DFT results

r2SCAN+rVV10 run on GaNaTe2 (I4/mcm, no. 140) finished: mean electron effective mass = 0.23 electron masses
r2SCAN+rVV10 run on C22H18N4O4 (P-1, no. 2) finished: mean electron effective mass = 3.00 electron masses
DFT (r2SCAN) run on KMgNiIO6 (P312) finished: mean electron effective mass = 0.76 electron masses
r2SCAN+rVV10 run on C4H11NO2S (Pmn21, no. 31) finished: mean electron effective mass = 1.00 electron masses
r2SCAN+rVV10 run on C4H10Bi (P21/c, no. 14) finished: mean electron effective mass = 1.30 electron masses
DFT (r2SCAN) run on Hg4OF6 (P63mc, no. 186) finished: mean electron effective mass = 0.24 electron masses
DFT (r2SCAN) run on Cd2LaNaO4 (I4/mmm, no. 139) finished: mean electron effective mass = 0.21 electron masses
r2SCAN+rVV10 run on C8H11BF4N6O2 (P-1, no. 2) finished: mean electron effective mass = 7.90 electron masses
r2SCAN+U run on TlCrMo2O8 (P-3m1) finished: mean electron effective mass = 2.10 electron masses
DFT (r2SCAN) run on Tl2TiCl2F4 (C2/m) finished: mean electron effective mass = 14.00 electron masses
DFT (r2SCAN) run on CdAs2O6 (P-31m, no. 162) finished: mean electron effective mass = 0.29 electron masses
DFT (r2SCAN) run on Mo2TlRbO8 (P-3m1, no. 164) finished: mean electron effective mass = 8.40 electron masses
DFT (r2SCAN) run on OsSr2RbO5 (Immm, no. 71) finished: mean electron effective mass = 2.00 electron masses
r2SCAN+rVV10 run on Ba(OH)I·4H2O (P-1, no. 2) finished: mean electron effective mass = 0.44 electron masses
r2SCAN+rVV10 run on Sc2Br2Cl (C2/m) finished: mean electron effective mass = 2.40 electron masses
r2SCAN+U run on SrNi2FeP3O12 (Imma, no. 74) finished: mean electron effective mass = 46.00 electron masses
r2SCAN+rVV10 run on C12H18Cl4N2 (P-1) finished: mean electron effective mass = 12.00 electron masses
DFT (r2SCAN) run on IrPS (P21/c, no. 14) finished: mean electron effective mass = 0.55 electron masses
r2SCAN+rVV10 run on K2(O2)Cl2 (P-3m1) finished: mean electron effective mass = 27.00 electron masses
r2SCAN+rVV10 run on C12H10N2S2 (P21, no. 4) finished: mean electron effective mass = 12.00 electron masses
r2SCAN+rVV10 run on ZnTe (P42/mnm, no. 136) finished: mean electron effective mass = 0.17 electron masses [measured: ZnTe (F-43m): electron mass = 0.13 m_e]
r2SCAN+rVV10 run on Sr5InSe6 (C2/m) finished: mean electron effective mass = 5.90 electron masses
r2SCAN+rVV10 run on C19H18N2 (P-1, no. 2) finished: mean electron effective mass = 22.00 electron masses
DFT (r2SCAN) run on PdK2Cl2F4 (I4/mmm, no. 139) finished: mean electron effective mass = 0.74 electron masses
DFT (r2SCAN) run on NaCuTiSe3 (P21/m) finished: mean electron effective mass = 0.92 electron masses
DFT (r2SCAN) run on WBiYO6 (P-31c, no. 163) finished: mean electron effective mass = 0.82 electron masses
r2SCAN+U run on double perovskite MnNiTb2O6 finished: mean electron effective mass = 2.40 electron masses
r2SCAN+rVV10 run on LaAu3(CN)6·3H2O (P63/mcm, no. 193) finished: mean electron effective mass = 0.29 electron masses
r2SCAN+rVV10 run on InCuTeS (I212121, no. 24) finished: mean electron effective mass = 0.07 electron masses
DFT (r2SCAN) run on PrNHCl (P63mc, no. 186) finished: mean electron effective mass = 1.00 electron masses
DFT (r2SCAN) run on pyrochlore Sn2Tb2O7 finished: mean electron effective mass = 0.36 electron masses
DFT (r2SCAN) run on AgHfB2O6 (C2/c, no. 15) finished: mean electron effective mass = 5.80 electron masses